When the (11-20) surface of w-boron nitride (7.7 Å film) is calculated with PBE, the VBM depth below vacuum is 6.6 eV.

We ran PBE on tetragonal IrCoNiSi6 in I4mm and found that its E_f is -0.5 eV atom⁻¹.

We ran PBEsol on tetragonal BiSc2InN4 in P4/mmm and found that its DOS within ~0.4 eV of EF is 0.139 states/eV per atom.

We ran PBEsol on an In-for-Sn substitution in tetragonal SnSi5 in I-4m2 (1 in 5) and found that its energy of substitution is 0.7 eV.

When the (0 1 0) surface of orthorhombic HfTiSi2 in Pmc21 (5.1 Å film) is calculated with r2SCAN, the computed Eg is 0.0 eV.

When the (100) surface of TaVP2 in Imm2 (9.7 Å film) is calculated with vdW-DF, the DOS within ~0.2 eV of EF is 0.691 states/eV per atom.

When cubic molybdenum (Mo) in Im-3m is calculated with PET-OMat-S (machine-learned potential), the cell volume per atom is 16 Å³/atom. Experiment gives it a volume of 15.59 Å³/atom (diffraction).

We ran vdW-DF-cx on the (1 1 0) surface of tetragonal strontium disilicide (SrSi2) in I41/amd (6.1 Å film) and found that its computed Eg is 0.0 eV. In the lab, bulk SrSi2 (SrSi2 type, P4332) shows a band gap of 0.04 eV (thermal gap from carrier density at 180-300 K, Hall carrier density).